Measurements on unstrained GeTe (R3m) find a thermal conductivity of 4.4 W/(m K) and a thermal conductivity of 3 W/(m K) (300 K, lattice part). According to r²SCAN, α-GeTe (+1% biaxial strain in the (0001) plane) (remark: doubtful: two programs disagree under PBEsol) has a mean lattice thermal conductivity at 300 K of 2.943 W/(m K), a lattice thermal conductivity across the c axis at 300 K of 3.607 W/(m K) and a mean lattice thermal conductivity at 300 K with a single isotope of each element of 3.018 W/(m K). According to r²SCAN, Zr₂S (P3̄m1) (remark: doubtful: two programs disagree under PBEsol) has a volume of 20.3 Å³/atom. According to r²SCAN, MgMo₂O₄ (Fd3̄m) has a formation energy of -1.93 eV/atom. According to HISS, FeIr₃Al₂ (P3̄m1) has a density of states within about 0.4 eV of the Fermi level of 0.142 states/eV per atom, a spin polarisation near the Fermi level of -16.56 % and a largest spin moment on one atom of 3.667 μB. According to HSE06+D3(BJ), TiZr2S3Se3 (P3m1) has an elastic constant C13 of 12.44 GPa, an elastic constant C33 of 60.65 GPa, an elastic constant C44 of 19.67 GPa and a Poisson's ratio (Hill average) of 0.203. According to PBEsol, ScNb2Mn3 (P4/mmm) (at 8 GPa) has a density of states within about 0.2 eV of the Fermi level of 0.933 states/eV per atom, a spin polarisation near the Fermi level of -31.92 % and a largest spin moment on one atom of 0.460 μB. According to r²SCAN, Ru₂Ir (P6̄m2) (remark: without LO-TO splitting) has a highest zone-center phonon of 261 cm-1. According to HSE06, Zr₄CN₃ (Pmmm) has a lowest optical phonon at the zone centre (negative if imaginary) of 143.4 cm⁻¹. According to r²SCAN+D3(BJ)-ATM, SiGeCl4 (Pmn21) has an energy of mixing from SiCl2 and GeCl2 in the Pnma structure of 0.269 meV/atom. At the PBEsol level, Al₂WO₆ (P3̄1m) shows a calculated smallest direct gap of 2.869 eV. At the HSE06+BSE level, SbAlO₃ (R3m) shows a refractive index at 589 nm with excitons of 2.392. At the PET-OMat-S (machine-learned potential) level, CsRbZn₂As₂ (P3̄m1) shows a formation energy of -0.44 eV/atom. According to PBEsol, Ta2NbN3 (Amm2) (remark: without LO-TO splitting) has a highest zone-center phonon of 591 cm-1. According to HSE03, MgYAlPb₂ (P3m1) has a bulk modulus of 51 GPa. According to HSE06, La₂Ni₂GaAs (P6̄m2) has a lowest optical phonon at the zone centre (negative if imaginary) of 54.33 cm⁻¹. According to r²SCAN, WS₃ (Imma) has a formation energy of -0.32 eV/atom. At the r²SCAN level, Mg2Cd2Se2TeS (P1) shows an electron effective mass of 0.19 m_e. According to r²SCAN+rVV10, NiAu₂Zn (P4mm) has a density of states within about 0.2 eV of the Fermi level of 0.406 states/eV per atom and a mean Fermi velocity of 7.203 10⁵ m/s. According to r²SCAN, ScZrN₂ (P4/mmm) (-1.5% uniaxial strain along [110]) has a volume of 11.6 Å³/atom. According to vdW-DF3-opt1, PbGe₂Si₂ (R3m) has a calculated band gap of 0.00 eV. According to r²SCAN, FrRbKH₃ (C2/m) has a density of 3.481 g/cm³, a mean distance to the nearest neighbour of 2.963 Å, a lattice constant a of 22.36 Å, a lattice constant b of 4.274 Å, a lattice constant c of 7.417 Å and a β of the conventional cell of 109.3 °. At the PBEsol level, Rb₂AuBr (Cmcm) shows a shear modulus (Hill average) of 7.12 GPa, a Young's modulus (Hill average) of 18.16 GPa, a Poisson's ratio (Hill average) of 0.275, a longitudinal speed of sound in a polycrystal of 2.164 km/s and a transverse speed of sound in a polycrystal of 1.205 km/s. According to HSE03, MgAuCuSn (F4̄3m) (on the lattice of MgNiCuSn) (remark: without LO-TO splitting) has a highest zone-center phonon of 283 cm-1. At the SevenNet-0 (machine-learned potential) level, Sc₃InBi₂O₄ (Amm2) shows a highest zone-centre vibration of the computed cell of 618.9 cm⁻¹. According to PBEsol, Si₂C₃ (I4̄m2) has a lowest optical phonon at the zone centre (negative if imaginary) of 222.3 cm⁻¹, a mean lattice thermal conductivity at 300 K of 71.86 W/(m K), a lattice thermal conductivity across the c axis at 300 K of 77.66 W/(m K) and a mean lattice thermal conductivity at 300 K with a single isotope of each element of 76.18 W/(m K). When Ga (Cmce) at ambient pressure is measured, the band gap is 0 eV (a metal, no gap). At the PBEsol level, Ga (Cmcm) (at 3 GPa) shows a calculated band gap of 0.00 eV. At the MACE-MPA-0+D3(BJ) (machine-learned potential) level, InTe (C2/m) (on the lattice of InSe) shows a lowest optical phonon at the zone centre (negative if imaginary) of 23.74 cm⁻¹. At the mBEEF level, Ac₄N₂TeSeI₂ (Cm) (remark: doubtful: it includes the strain energy of another functional's geometry) shows a formation energy of -1.80 eV/atom. At the rVV10 level, ZrSnSe₄ (P1̄) shows a volume of 26.8 Å³/atom. According to HSE06, Mg₂ZnCdSe₄ (Cm) (+3% biaxial strain in the (010) plane) has a calculated smallest direct gap of 2.248 eV. When NaGaH4 (Cmcm) is measured, a = 7.024, b = 6.458, c = 7.046 Å (diffraction, on the paper's own axes). At the r²SCAN level, NaGaH₄ (Cmcm) shows a lattice constant a of 6.985 Å, a lattice constant b of 6.337 Å, a lattice constant c of 7.043 Å, a density of 2.061 g/cm³ and a mean distance to the nearest neighbour of 1.697 Å. According to r²SCAN, YPdAg₄ (R3m) has a density of 9.182 g/cm³, a mean distance to the nearest neighbour of 2.854 Å, a lattice constant a of 5.405 Å, a lattice constant c of 13.44 Å and a mean distance from the Ag site to its first shell of neighbours of 2.951 Å.